DFT results

With vdW-DF, we obtain for NbP<sub>2</sub> (niobium diphosphide) [I4/mmm, tetragonal] a ΔH<sub>f</sub> of -0.41 eV atom⁻¹.

With PBE, we obtain for a 2D sheet of InS (indium monosulfide) an electron effective mass m* of 0.24 m_e.

Calculations on NiBrI [R3m] with LDA (remark: doubtful: the gap is so narrow that the bands may be crossed or inverted) yield a computed band gap of 0.07 eV.

With r2SCAN, we obtain for HfSi (hafnium monosilicide) [Cmmm, orthorhombic] (lattice parameters set to TiSi values) a Fermi-surface average of v<sub>F</sub> of 7.290 10⁵ m/s.

With LDA, we obtain for tr6-calcium digermanide a polycrystalline shear modulus in the Voigt-Reuss-Hill approximation of 37.79 GPa, an E<sub>VRH</sub> of 92.90 GPa, a C<sub>11</sub> of 112.2 GPa, a C<sub>12</sub> of 36.13 GPa, a C<sub>13</sub> of 33.00 GPa and a C<sub>33</sub> of 89.12 GPa.

Calculations on Al<sub>8</sub>Cr<sub>4</sub>Y [I4/mmm, tetragonal] with PBE yield a magnetic moment per atom of 0.00 Bohr magnetons per atom.

Experiment gives unstrained TiO2 (anatase, I41/amd) an electron mass of 1 m_e (smallest effective mass, slightly oxygen-deficient). Calculations on anatase TiO2 [I41/amd] (+1.6% biaxial strain in the (100) plane) with r2SCAN yield an electron effective mass m* of 0.65 m_e.

Calculations on Hg2SSe [P3m1] with PET-OMat-S (machine-learned potential) yield a polycrystalline shear modulus in the Voigt-Reuss-Hill approximation of 14.72 GPa, an E<sub>VRH</sub> of 39.78 GPa, a C<sub>11</sub> of 64.28 GPa, a C<sub>12</sub> of 37.25 GPa, a C<sub>13</sub> of 30.48 GPa and a C<sub>33</sub> of 77.13 GPa.

With PBE, we obtain for Pb<sub>3</sub>SeTe<sub>2</sub> [P3m1, trigonal] a ΔH<sub>f</sub> of -0.31 eV atom⁻¹.

Calculations on TaReS2Te2 [P-6m2] with rev-vdW-DF2 yield a density of electronic states g(E) within roughly 0.2 eV on either side of the Fermi level of 0.596 states/eV per atom.

Calculations on WS<sub>2</sub> (tungsten disulfide) [P6<sub>3</sub>/mmc, hexagonal] ((0001) biaxial strain, ε = +1%) with PBE+D3(BJ) yield a static dielectric constant κ of 11.8.

With r2SCAN, we obtain for LiFeO2 [Fd-3m] a magnetic moment per atom of 1.25 Bohr magnetons per atom.

Calculations on Hg<sub>2</sub>MnS<sub>3</sub> [I-4m2, tetragonal] with r2SCAN+rVV10 yield a maximum local spin moment of 4.026 μ_B.

Calculations on C<sub>3</sub>NbTaTi [I4mm, tetragonal] ((001) biaxial strain, ε = +1.6%) with RPBE yield an average volume per atom of 11.4 A^3/atom.

With PBE, we obtain for Ba3MnP3 [Cmce] a ΔH<sub>f</sub> of -0.90 eV atom⁻¹.

Calculations on Ga2B3N3P2 [Cm] with r2SCAN yield an electron effective mass m* of 0.41 m_e.

With vdW-DF2, we obtain for PbSe<sub>5</sub>Zn<sub>4</sub> [Imm2, orthorhombic] (remark: doubtful) a directional harmonic mean hole mass ⟨1/m<sub>h</sub>*⟩⁻¹ of 1.151 m_e.

Calculations on N<sub>5</sub>NbTi<sub>3</sub>Zr [I4mm, tetragonal] (ε<sub>biax</sub> = +2.4% in the (001) plane, all other strains zero) with LAK yield a density of electronic states g(E) within roughly 0.2 eV on either side of the Fermi level of 0.422 states/eV per atom.

When Co (P63/mmc) is measured, the volume is 11.08 Å³/atom (diffraction). Calculations on hcp cobalt [P6<sub>3</sub>/mmc, hexagonal] with WC yield an average volume per atom of 10.3 A^3/atom.

With r2SCAN+rVV10, we obtain for Co<sub>8</sub>NbTa<sub>2</sub>Ti [R3m, rhombohedral] (+1.6% strain along the [0001] axis, no transverse cell relaxation) a magnetic moment per atom of 0.93 Bohr magnetons per atom.

With revTPSS, we obtain for AlAsPY [Pmm2, orthorhombic] (at p = 1 GPa) a computed band gap of 0.65 eV.

With optB88-vdW, we obtain for CoAuAs2S2 [P21] (+3% biaxial strain in the (010) plane, other dimensions held) a density of electronic states g(E) within roughly 0.4 eV on either side of the Fermi level of 0.549 states/eV per atom.

Calculations on GeC (germanium carbide) [R-3m, rhombohedral] with PET-OMat-S (machine-learned potential) yield a polycrystalline shear modulus in the Voigt-Reuss-Hill approximation of 134.2 GPa, an E<sub>VRH</sub> of 296.0 GPa, a C<sub>11</sub> of 347.8 GPa, a C<sub>12</sub> of 69.66 GPa, a C<sub>13</sub> of -21.45 GPa and a C<sub>33</sub> of 371.6 GPa.

Experiment gives ScN (Fm-3m) a highest zone-centre phonon of 340.7 cm⁻¹ (film, spectroscopic ellipsometry). With PET-OMat-S (machine-learned potential), we obtain for rock-salt ScN [Fm-3m] (remark: without LO-TO splitting) a highest optical phonon frequency at Γ of 278 cm⁻¹.

Calculations on ErLiTa [P6<sub>3</sub>/mmc, hexagonal] with PET-OMat-S (machine-learned potential) yield an average volume per atom of 20.4 A^3/atom.

With PBE, we obtain for anti-rutile dititanium nitride a density of electronic states g(E) within roughly 0.2 eV on either side of the Fermi level of 0.501 states/eV per atom.

As measured, Ag3AsSe3 (R3c) has a volume of 23.06 Å³/atom (diffraction). With PBEsol, we obtain for Ag<sub>3</sub>AsSe<sub>3</sub> [R3c, rhombohedral] an average volume per atom of 22.3 A^3/atom.

With revPBE, we obtain for TaNbFe4In2 [R-3m] (+1.2% biaxial strain in the (0001) plane) (remark: doubtful) a density of electronic states g(E) within roughly 0.2 eV on either side of the Fermi level of 0.243 states/eV per atom.

Calculations on AsRuSb [Pmn2<sub>1</sub>, orthorhombic] ((010) biaxial strain, ε = +2%) with PET-OMat-S (machine-learned potential) yield an average volume per atom of 20.0 A^3/atom.

Calculations on AgSn [P-6m2] with r2SCAN (remark: without LO-TO splitting) yield a highest optical phonon frequency at Γ of 128 cm⁻¹.

Calculations on a 2D sheet of FeI<sub>2</sub> (iron(II) iodide) (isotropic in-plane strain of +2.4%) with HSE03 yield a computed band gap of 0.00 eV.

Calculations on the indium gallium aluminum oxide In2GaAlO6 [P-6m2, #187] (-2% (11-20) biaxial strain) with PBEsol (remark: doubtful) yield a directional harmonic mean hole mass ⟨1/m<sub>h</sub>*⟩⁻¹ of 1.712 m_e.